Computed values

At the r²SCAN level, Sc2Cu5Al5 [Pmmm] shows a resistivity–mean free path product along the worst axis of 16.4 ×10⁻¹⁶ Ω m².
When Sr2InTaO6 (P21/c) is measured, the band gap is 3.84 eV (powder, diffuse reflectance). According to GW (G₀W₀@r²SCAN), Sr2InTaO6 [I4/m] has a calculated band gap Eg of 6.56 eV.
At the r²SCAN+rVV10 level, Rb3Ta2AsS11 [Cc] shows a second-order elastic constant C46 of -2.6 GPa.
According to r²SCAN, Ca6Ge2NF [Fm-3m] has a 2p-projected electron count per F site in the occupied bands of 5.8 and a centroid of the occupied F 2p PDOS (E_VBM = 0) of -8.93 eV.